compound	symmetry	case	functional	remark	result	experiment
Zn3Zr	Pm-3m, #221	-	GGA-PBEsol	-	wavenumber of the lowest-lying optical phonon at the Brillouin zone centre (negative if imaginary) 114.6 cm^-1	-
Al3Pd3Sc2	P-4m2, #115	-	DFT-LDA	doubtful: it includes the strain energy of another functional's geometry	formation energy -0.70 eV per atom	-
ordered Mo0.25W0.75Se2	-	nanosheet, +1% biaxial strain in its plane	r2SCAN meta-GGA	-	⟨d_NN⟩ 2.541 Å; vertical distance between the top and bottom atoms 3.300 Å; min. Se–1NN distance 2.539 Å; longest Se bond length in the first coordination shell 2.546 Å	-
AgC2Mg	P-6m2, #187	at 6 GPa	MS2	-	near-Fermi-level density of states (DOS, window half-width ≈ 0.2 eV) 0.271 states/eV per atom; average Fermi velocity 8.334 10⁵ m/s	-
AgAu	Pm-3m, #221	-	GGA-PBE	-	near-Fermi-level density of states (DOS, window half-width ≈ 0.2 eV) 0.288 states/eV per atom; E − E(CuPt-type) 29.74 meV atom⁻¹	-
Pb2Ge2Se3Te	Pm	-	GLLB-SC	-	m_e* 0.31 m₀	-
Ca4ZnO5	I4/mmm	-	MACE-MPA-0 (machine-learned potential)	without LO-TO splitting	highest optical phonon frequency at Γ 589 cm^-1	-
Fe3CoPtNi	P3m1	-0.75% biaxial strain in the (0001) plane	PET-OMat-S (machine-learned potential)	-	V/N 12.1 Å³/atom	-
Au3In4Sn2	P-3m1, #164	-	SCAN	-	V/N 23.3 Å³/atom	-
C2GaMn6Sn	P4/mmm, #123	-	SevenNet-0 (machine-learned potential)	-	V/N 11.6 Å³/atom	-
InGa3As2Sb2	R3m	-	DFT-LDA	-	formation energy -0.19 eV per atom	-
ordered Ge0.25Si0.75O2	P2/m, #10	on the lattice of ZrSi3O8	PET-MAD-S 1.6+D3(BJ) (machine-learned potential)	-	B_0 176 GPa	-
CoMn	Pm-3m	-	GGA-PBEsol	-	formation energy 0.02 eV per atom	-
rock-salt OV	-	on the lattice of VN	DFT-LDA	-	DOS(E_F) 1.042 states/eV per atom; average Fermi velocity 4.943 10⁵ m/s; elastic modulus C11 683.4 GPa; elastic modulus C12 178.9 GPa; elastic modulus C44 -74.49 GPa; largest atomic spin magnetic moment 0.000 μ_B	-
chalcopyrite GaLiTe2	-	-	r2SCAN meta-GGA	-	calculated bandgap energy 2.07 eV	band gap 2.41 eV
gamma-N4Sn3	-	-	GGA-PBE	-	B_0 159 GPa	bulk modulus 158 GPa (powder, high-pressure X-ray diffraction in argon)
O6Pb2SnZr	Cm, #8	-	LAK	-	m_e* 0.35 m₀	-
InS3Sc3Se3	R3m, #160	-	DFT-LDA	-	m_e* 0.55 m₀	-
CrPS4	-	nanosheet, +1% biaxial strain in its plane	GGA-PBE	-	electron affinity (EA) 5.06 eV	-
B20-type GeMn	-	-	MACE-MPA-0 (machine-learned potential)	-	V/N 13.4 Å³/atom	-
CuFeIr4Se8	F-43m, #216	+1% uniaxial strain along [001]	DFT-LDA	not the ground state	calculated bandgap energy 0.00 eV	-
In3GaSe2S2	P3m1	-	GW (G0W0@PBE)	-	calculated bandgap energy 1.07 eV	-
IrO4Ru	Cmmm, #65	-	MACE-MPA-0 (machine-learned potential)	without LO-TO splitting	highest optical phonon frequency at Γ 633 cm^-1	-
Au3Sb4Sn2	P-3m1, #164	-	GGA-PBEsol	-	⟨d_NN⟩ 2.899 Å; unit cell dimension a 4.719 Å; unit-cell parameter c 11.88 Å; mean radius of the first coordination shell around the antimony site 3.113 Å	-
HfSeTe	-	nanosheet, +4.8% biaxial strain in its plane	GGA-PBE	-	wavenumber of the lowest-lying optical phonon at the Brillouin zone centre (negative if imaginary) 72.79 cm^-1	-
C3Nb2Ta3Ti	Cm, #8	+2% biaxial strain in the (001) plane	r2SCAN meta-GGA	-	longest Ta bond length in the first coordination shell 2.227 Å; ε_zz (z normal to the (001) plane) -1.302 %	-
ordered TaS0.5Se1.5	P3m1, #156	-	PBE+D3(BJ)	-	formation energy -0.90 eV per atom	-
α-quartz GeO2	-	+2.4% biaxial strain in the (0001) plane, other dimensions held	HSE06@PBE	-	calculated minimum vertical band gap 5.283 eV	unstrained GeO2 (hexagonal, quartz type, P3121): band gap 6.6 eV
ordered TlCl0.5Br0.5	Fd-3m, #227	-	PET-OMAD-S (machine-learned potential)	-	formation energy -0.92 eV per atom	-
M-YTaO4	C2/c	-	RPBE	doubtful: it includes the strain energy of another functional's geometry	formation energy -3.07 eV per atom	formation enthalpy -2067 kJ/mol (powder, 298 K, oxide melt solution calorimetry)
KO6ScSn2	Amm2, #38	-	r²SCAN+rVV10	doubtful: it includes the strain energy of another functional's geometry	formation energy -2.27 eV per atom	-
Al6GaN8Y	Pm, #6	-	PET-OMAD-S (machine-learned potential)	without LO-TO splitting	highest optical phonon frequency at Γ 810 cm^-1	-